First-principles data

PBEsol gives MnP-type PtGe (Pnma) a density of 13.74 g/cm³, a mean distance to the nearest neighbour of 2.487 Å, a lattice constant a of 5.745 Å, a lattice constant b of 3.701 Å, a lattice constant c of 6.086 Å and a mean distance from Ge to its 8 nearest neighbours of 2.690 Å. In experiments on PtGe (Pnma), a = 5.75, b = 3.72, c = 6.11 Å (powder, X-ray diffraction, on the paper's own axes).